Calculations on TaScB₄ in Immm with r2SCAN+rVV10 yield a volume of 9 Å³/atom.
With r2SCAN, we obtain for Zn₂GeO₄ in P4₁22 a volume of 10 Å³/atom. As measured, Zn2GeO4 (R-3) has a volume of 13.41 Å³/atom (diffraction).
Calculations on Al32Ge15SiS16 in P-4 with r2SCANh yield a volume of 22 Å³/atom.
Calculations on Ag₂SeO₄ in Fddd with r2SCAN yield a volume of 15 Å³/atom. Measurements on it find a volume of 14.60 Å³/atom (diffraction).
With r2SCAN, we obtain for Y₅Si₃N₉ in Cmce a volume of 13 Å³/atom.
Calculations on rock-salt LaSe in Fm3̄m with r2SCAN yield a volume of 28 Å³/atom. Experimentally, it has a volume of 27.65 Å³/atom (diffraction).
Calculations on Pd₆Mn₂B in P4/mmm with r2SCAN yield a volume of 14 Å³/atom.
Calculations on Pb₂PtZr₆ in P6̄2m with r2SCAN+rVV10 yield a volume of 22 Å³/atom.